| crystal | space group | system | expt. | method | remark | result |
|---|---|---|---|---|---|---|
| SrNiSi2(10-10) surface | R-3m, #166 | 5.6 Å thin film | - | r²SCAN+rVV10 | - | surface energy 1.5 J/m² |
| YScN2 | Pmmm, #47 | neutral Sc vacancy defect (site 2 of 2), calculated in a cell of 24 atoms | - | r²SCAN+SOC | doubtful: the moment doesn't fit the electron count, so bands are partly filled on this k-mesh | M_tot per cell 2.728 Bohr magnetons; largest local spin magnetic moment μ_spin 0.339 Bohr magnetons; max. abs. orbital moment on a single atom 0.001 Bohr magnetons |
| Ba4AsP | P4/mmm | (101) surface, 13.2 Å film | - | r2SCAN | - | surface energy 0.4 J/m² |
| SbS | P-3m1, #164 | Sn replacing Sb (site 2 of 3), 1-in-24 replacement | - | rVV10 | doubtful | ΔE_sub -0.4 eV |
| Hf2Nb4CN5 | P3m1, #156 | neutral Nb vacancy defect (site 4 of 4), calculated in a cell of 48 atoms | - | rMS-RPBEl | - | density of states within about 0.4 eV of the Fermi energy 0.296 states/eV per atom |
| skippenite (Bi2Se2Te) | - | Cd replacing Bi, 1-in-14 replacement | undoped Bi2Se2Te (alloy, R-3m): band gap = 0.25 eV (ARPES at 10-80 K) | HSE06+D3(BJ) | doubtful: the k-mesh, or the interpolation on it, may be too coarse | calculated largest energy gap near the Fermi level 1.302 eV |
| InGa5PAs5 | P2, #3 | Fe replacing Ga (site 2 of 3), 1-in-10 replacement | - | r²SCAN+rVV10 | - | M_tot per cell 4.991 Bohr magnetons; largest local spin magnetic moment μ_spin 3.610 Bohr magnetons |
| alpha-AgGaO2 | R-3m, #166 | Fe replacing Ga, 1-in-13 replacement | - | PBEsol | - | M_tot per cell 5 Bohr magnetons; largest local spin magnetic moment μ_spin 3.882 Bohr magnetons |
| CdO | - | (110) film, about 11 Å thick | - | LDA | - | density of states within about 0.2 eV of the Fermi energy 0.119 states/eV per atom |
| Sc3Rh2PdGa3(10-10) surface | P-62m, #189 | 18.6 Å thin film | - | r²SCAN+SOC | - | WF 3.9 eV |
| Sc3RuAl2 | P4/mmm, #123 | - | - | HSE06 | - | density of states within about 0.4 eV of the Fermi energy 0.278 states/eV per atom |
| Sn3S5Se | P31m | sheet, 1 layer | - | r²SCAN+D3(BJ)-ATM+SOC | doubtful: it includes the strain energy of another functional's geometry | ΔE_f -0.5 eV per atom |
| CoPt4Cu7 | P2/m, #10 | - | - | EAM (force field) | - | transverse acoustic velocity v_T in polycrystalline form 1.809 km s⁻¹; θ_D from elastic constants 263.8 K |
| MnCoGa2 | P4/mmm, #123 | Ir replacing Co, 1-in-8 replacement | - | r2SCAN | doubtful | density of states within about 0.4 eV of the Fermi energy 0.491 states/eV per atom; degree of spin polarisation around E_F -13.22 %; M_tot per cell 20.85 Bohr magnetons; largest local spin magnetic moment μ_spin 3.405 Bohr magnetons |
| NbMoCu2Al8 | P312 | neutral Cu vacancy (next to 9 Al and 3 Mo), 36-atom cell, from the pure elements | - | HSE06 | doubtful: it includes the strain energy of another functional's geometry | energy of formation 1.3 eV |
| Pt4Cu(10-11) surface | R-3m, #166 | 9.4 Å thin film | - | r2SCAN | - | WF 5.4 eV |
| ordered Hf0.5Ti1.5C | P-3m1, #164 | - | - | PBEsol | - | density of states within about 0.4 eV of the Fermi energy 0.828 states/eV per atom; shear modulus (VRH average) 58.84 GPa; Hill Young's modulus E_H 154.5 GPa; C11 333.5 GPa; C12 54.62 GPa; C13 55.52 GPa |
| Ti3VCo4 | P4/mmm, #123 | - | - | SevenNet-0 (machine-learned potential) | - | volume per atom 13 Å³ per atom |
| Hf3ZrCN3 | Pm-3m, #221 | neutral N vacancy defect, calculated in a cell of 32 atoms | - | SG4 | - | density of states within about 0.4 eV of the Fermi energy 0.287 states/eV per atom |
| PtAu5Ag4 | P4/mmm, #123 | - | - | EAM (force field) | - | shear modulus (VRH average) 34.21 GPa; Hill Young's modulus E_H 94.98 GPa; C11 213.1 GPa; C12 101.9 GPa; C13 125.7 GPa; C33 153.2 GPa |
| Sr3Ag2Zn2P4 | P-3m1 | - | - | r2SCAN | - | density of states within about 0.4 eV of the Fermi energy 0.063 states/eV per atom |
| Ni4AgAl5 | P4/mmm | (110) surface, 4.1 Å film | - | PBEsol | - | surface energy 1.7 J/m² |
| Pt5Se3S | P1, #1 | - | - | HSE06 | - | calculated energy band gap 0.0 eV |
| YAu(100) surface | Cmcm, #63 | 11.1 Å thin film | - | r²SCAN+SOC | - | density of states within about 0.2 eV of the Fermi energy 0.724 states/eV per atom |
| A15 Nb3Sn | Pm-3n | Pd substituting for Nb, 1 in 24 | - | r2SCAN | - | lattice parameter along the a axis 5.292 Å; mean dopant-site bond length (CN = 14) 3.095 Å; relative change in volume per atom -0.680 % |
| Sr2Zn3O5 | Immm, #71 | - | - | r2SCAN | - | hole effective mass (harmonic mean over directions) 1.274 m_e |
| La3Pt3P2 | Cmcm, #63 | - | - | LDA | - | density of states within about 0.4 eV of the Fermi energy 0.499 states/eV per atom |
| ordered MgIn0.8Al0.2(110) surface | P4/mmm, #123 | 4.5 Å thin film | - | PET-OMAD-S (machine-learned potential) | - | surface energy 0.6 J/m² |
| HfTa2WC4 | R3m, #160 | - | - | r²SCAN+rVV10 | - | density of states within about 0.4 eV of the Fermi energy 0.291 states/eV per atom |
| FeNbGe2 | P4/nmm | (100) surface, 7.2 Å film | - | r2SCAN | doubtful | surface energy 1.9 J/m² |
| ScPdIn5 | P4/mmm | - | - | HSEsol | - | density of states within about 0.4 eV of the Fermi energy 0.335 states/eV per atom |
| Ta3AlB8 | P6/mmm, #191 | neutral Al vacancy defect, 48-atom supercell, elemental reference states | - | HSE06 | doubtful: it includes the strain energy of another functional's geometry | energy of formation -0.1 eV |